Task: estimate the PBE result for B5 Cr1 Fe2 Mn2 (Cmcm, No. 63).
Answer: mean atomic volume 8 Å³/atom

Q: What does r2SCAN+U+rVV10 give for Au3 Cl6 Fe1 (P-31m, No. 162)?
A: The mean atomic volume is 22 Å³/atom.

Task: estimate the r2SCAN result for Ca2 Co2 Ge5 Ni1 (Ibam, No. 72).
Answer: mean atomic volume 16 Å³/atom

Q: What does r2SCAN+rVV10 give for TiNiSi-type MnNiSi?
A: The mean atomic volume is 12 Å³/atom.

Task: estimate the r2SCAN+rVV10 result for Ag3Bi3Sn2Se8 (C2/m).
Answer: mean atomic volume 25 Å³/atom

Task: estimate the PBE result for 1T-VCl2.
Answer: mean atomic volume 25 Å³/atom

Q: What does r2SCAN give for Sr2Pb2GdCu3O8 (P4/mmm)?
A: The mean atomic volume is 14 Å³/atom.

Task: estimate the r2SCAN result for Ag2 I6 Te1 (Fdd2, No. 43).
Answer: mean atomic volume 40 Å³/atom

Q: What does PBE give for Nb4 Ni6 Sn5 (I-4, No. 82)?
A: The mean atomic volume is 18 Å³/atom.

Q: What does r2SCAN give for FeNiSi (P63/mmc)?
A: The mean atomic volume is 11 Å³/atom.

Task: estimate the r2SCAN+U+rVV10 result for Mo2 O6 Ti1 V1 (R3, No. 146).
Answer: mean atomic volume 11 Å³/atom

Q: What does r2SCAN give for Au1 Cs1 F3 (I4/mmm, No. 139)?
A: The mean atomic volume is 21 Å³/atom.

Task: estimate the r2SCAN result for Mn2Pt3(CN)6 (C2/m).
Answer: mean atomic volume 13 Å³/atom

Task: estimate the r2SCAN+U result for CaFeF6 (C2).
Answer: mean atomic volume 14 Å³/atom

Q: What does r2SCAN give for Ga1 Hf1 Ni1 (P-62m, No. 189)?
A: The mean atomic volume is 15 Å³/atom.

Task: estimate the r2SCAN+rVV10 result for Bi1 In2 Po2 (P-3m1, No. 164).
Answer: mean atomic volume 38 Å³/atom

Task: estimate the r2SCANh result for H4 Pd1 Sr2 (Pnma, No. 62).
Answer: mean atomic volume 14 Å³/atom

Q: What does r2SCAN+U give for Ce1 O7 Re2 (Cmcm, No. 63)?
A: The mean atomic volume is 13 Å³/atom.

Q: What does r2SCAN give for Hf1 Lu1 Ni1 Re1 (F-43m, No. 216)?
A: The mean atomic volume is 17 Å³/atom.

Task: estimate the r2SCAN+rVV10 result for Ca3 N2 (P-3m1, No. 164).
Answer: mean atomic volume 17 Å³/atom

Task: estimate the r2SCAN result for C2 Hg1 O6 Sc1 (R-3, No. 148).
Answer: mean atomic volume 13 Å³/atom

Q: What does r2SCAN give for Mg4AlSbTe4 (R3m)?
A: The mean atomic volume is 33 Å³/atom.

Q: What does PBE give for Cr1 Mo1 O7 V1 (P-1, No. 2)?
A: The mean atomic volume is 14 Å³/atom.
In the lab, it shows a volume of 13.91 Å³/atom (153 K, diffraction).

Task: estimate the r2SCAN+rVV10 result for Ag1 K1 O2 (Imma, No. 74).
Answer: mean atomic volume 14 Å³/atom